| Compound | Symmetry | Theory | Remark | Calculated E_gap [eV] | experiment |
|---|---|---|---|---|---|
| orthorhombic CaRu2H6 | Pnma | HSE | - | 1.75 | - |
| tetragonal BaAu2S2 | I41/amd | HSE | - | 2.46 | band gap 2.49 eV |
| tetragonal Zr10Co5Ir4CuSn2Bi8 | P-4 | HSE | - | 1.01 | - |
| orthorhombic Rb3Li4Mg4H5F10 | Cmmm | HSE | - | 7.16 | - |
| MgGa2SiN4 | Pmn21 | HSE | - | 4.45 | - |
| BaCrTeO6 | C2 | r²SCAN | - | 0.93 | - |
| Er2SiO4Se | Pbcm | HSE | 4f levels left out | 3.72 | - |
| tetragonal Ti2TaVC4 | I-4m2 | r²SCAN | - | 0.00 | - |
| tetragonal Ag2CuTaTe4 | P-42m | HSE | - | 1.87 | - |
| Ba2PbSc2S6 | C2/c | HSE | - | 2.71 | - |
| Sc31N32 | Pm-3m | r²SCAN | - | 0.00 | - |
| trigonal LiY6Al3S14 | P3 | r²SCAN+rVV10 | - | 2.84 | - |